[r2SCAN+D3(BJ)-ATM] LiTiIrSi in F-43m: average volume per atom = 13.1 Å^3/atom
[PET-OMat-S (machine-learned potential)] ordered Ga0.5Al0.5P0.25As0.75 in Fmm2: average volume per atom = 22.9 Å^3/atom
[PET-OMAD-S (machine-learned potential)] Ag3Al5 in Fmm2: average volume per atom = 16.2 Å^3/atom
[PET-OMAD-S (machine-learned potential)] Cs2SiS3 in C2/m, -2.25% uniaxial strain along [010]: average volume per atom = 31.9 Å^3/atom
[PBEsol] ScZr3N4 in Pm-3m: average volume per atom = 11.6 Å^3/atom
[SevenNet-l3i5 (machine-learned potential)] Mg2Ni in C2/m: average volume per atom = 16.9 Å^3/atom; vs measured: Mg2Ni (P6222): volume = 17.25 Å³/atom (diffraction)
[vdW-DF] SrPbSSe in P4/mmm: average volume per atom = 30.8 Å^3/atom
[HSE06] Ta5Fe in P4/mmm, -1.2% biaxial strain in the (100) plane: average volume per atom = 16.9 Å^3/atom
[PBEsol] LiTlS in P3m1: average volume per atom = 22.9 Å^3/atom
[SOGGA] HfAgZn2 in Immm: average volume per atom = 15.8 Å^3/atom
[PBEsol] Pt7Ni in Fm-3m: average volume per atom = 14.6 Å^3/atom
[rVV10] SnZn3Se2Te2 in R3m: average volume per atom = 28.5 Å^3/atom